Calculated properties

1. C4H21NO6 (P21/m), at 2 GPa: optB88-vdW cell volume per atom 7 Å3/atom; vs experimental value: C4H21NO6 (P21/m) at ambient pressure: volume 8.44 Å³/atom (190 K, diffraction)
2. Hf2ZrSn2Se10 (P-3m1, #164), -2% biaxial strain in the (0001) plane: r2SCAN+D3(BJ) E_strain 9.744 meV per atom, mean in-plane stress (negative in compression) -3.079 GPa
3. Pt2Sn3 (P6_3/mmc, #194): r2SCAN+rVV10 (remark: doubtful: it includes the strain energy of another functional's geometry) E_f -0.6 eV per atom
4. Nb7Cu (I4/mmm, #139), +1.8% shear strain between [001] and [100]: r2SCAN meta-GGA average distance from each atom to its closest neighbor 2.786 Å, distance from copper to the closest atom in its first coordination shell 2.798 Å, d_max from Cu to its first coordination shell 2.833 Å
5. Ti2Ni2SiGe (P21/m), at 4 GPa: r2SCAN meta-GGA (remark: doubtful: the average over energy may be far from the value at the Fermi level itself, and can even change the other way) density of states within about 0.4 eV of the Fermi energy 0.465 states/eV per atom
6. Ca4Ni4Ga (C2/m, #12): DFT-LDA density of states within about 0.2 eV of the Fermi energy 0.556 states/eV per atom
7. strontium bromide (SrBr2) (P6_3/mmc, #194): SCAN E_f -2.4 eV per atom; vs experimental value: SrBr2 (P4/n): formation enthalpy -715.9 kJ/mol (298 K)
8. C2H8N4O3 (P2_1/c, #14), at 2 GPa: TASK theoretical E_gap 6.6 eV